Calculated properties

Co5 Lu1 Pt4 in I4/mmm, No. 139 was studied in DFT-r2SCAN, where its heat of formation equals -0.45 eV atom⁻¹.
B12 Ce3 Ga2 in I4/mmm, No. 139 was studied in DFT-r2SCAN, where its heat of formation equals -0.53 eV atom⁻¹.
Br6 Hg1 Pb3 in C2/m, No. 12 was studied in r²SCAN+rVV10, where its atomic volume equals 31.3 Å³/atom.
PaMn2P2 in I4/mmm was studied in DFT-r2SCAN, where its heat of formation equals -0.84 eV atom⁻¹.
Within DFT-r2SCAN, Ba3Fe8Ge2As6 in Amm2 is found to have a magnetic moment per atom of 0.00 μB per atom.
Within r²SCAN+U+rVV10, F4 Fe2 Mn1 O2 in Pbcn, No. 60 is found to have a crystal density of 4.50 g/cm^3 and a formation energy ΔEcp relative to the most competing phases of -12 meV/atom.
Within DFT-HSE06, NaLiY2Te4 in Imma is found to have a calculated band gap Eg of 1.73 eV.
Within r²SCAN+U, Al5 Cr1 H2 O10 in P1, No. 1 is found to have a calculated minimum direct band gap of 3.95 eV.
Within r²SCAN+U, ScAlCrTiO6 in P1 is found to have a magnetic moment per atom of 0.00 μB per atom.
Br6 Ti1 V1 in P42/m, No. 84 was studied in r²SCAN+U+rVV10, where its atomic volume equals 29.2 Å³/atom.
Within DFT-r2SCAN, Fe1 N2 Y1 in Pnma, No. 62 is found to have a max. atomic moment of 3.08 μB, a μ_0M_s of 0.00 T and a FM stabilisation energy against the most favourable competing order of -352 meV per magnetic atom.
Al1 Ca1 Cs1 F6 in F-43m, No. 216 was studied in PET-MAD, harmonic (on a structure that the potential relaxed and DFT didn't), where its wavenumber of the lowest-lying q = 0 optical phonon computed with an ML potential (negative for an unstable mode) equals 126 cm^-1, its ω_max(Γ) (MLIP, no LO-TO splitting) equals 538 cm^-1, its MLIP-predicted frequency of the softest cell-doubling mode (negative for an unstable mode) equals 72 cm^-1, its most negative phonon frequency (MLIP, 0 if no imaginary modes) equals 0 cm^-1, its MLIP maximum phonon frequency equals 605 cm^-1 and its ⟨ωph⟩ (ML potential) equals 275 cm^-1.
RbTaO3 in C2/m was studied in DFT-r2SCAN, where its atomic volume equals 17.0 Å³/atom.
Within DFT-r2SCAN, Fe1 Na1 S2 in Cm, No. 8 is found to have an atomic volume of 22.3 Å³/atom. Experimentally, Fe1 Na1 S2 (I222) has a volume of 22.84 Å³/atom (diffraction).
Cr3 Ir4 O14 in P42/mnm, No. 136 was studied in r²SCAN+U (remark: the magnetic order is undecided), where its max. atomic moment equals 2.27 μB, its μ_0M_s equals 0.10 T, its abs((N_↑ − N_↓)/(N_↑ + N_↓)) at EF equals 26 % and its FM stabilisation energy against the most favourable competing order equals -46 meV per magnetic atom.
Within AFQMC on cohesion (with the RPA's size correction), Br1 Ga1 in Cmcm, No. 63 is found to have an auxiliary-field QMC cohesive energy E_coh of 2.73 eV atom⁻¹ and a correlation share of E_coh of 47 %.
Cl1 Ho1 O1 in Pmmn, No. 59 was studied in r²SCAN+rVV10, where its bulk modulus B0 equals 35 GPa.
C1 Li5 N3 in P3m1, No. 156 was studied in DFT-HSE06, where its calculated minimum direct band gap equals 3.69 eV.
Within DFT-r2SCAN, Co1 Ge1 La2 O6 in P21/c, No. 14 is found to have an atomic volume of 11.9 Å³/atom.
Within r²SCAN+rVV10, Ag2S in Cmcm is found to have a modulus of rigidity (G) of 10 GPa and a modulus of elasticity of 29 GPa.
YSeF in P42/mmc was studied in DFT-r2SCAN, where its heat of formation equals -3.18 eV atom⁻¹.
Ba1 O6 Os2 in C2/m, No. 12 was studied in DFT-r2SCAN, where its atomic volume equals 14.7 Å³/atom.
MoBr2Cl in C2/c was studied in DFT-r2SCAN, where its atomic volume equals 25.6 Å³/atom.
As1 Hg3 I1 O4 in P21/m, No. 11 was studied in HSE06+D3, where its magnetic moment per atom equals 0.00 μB per atom.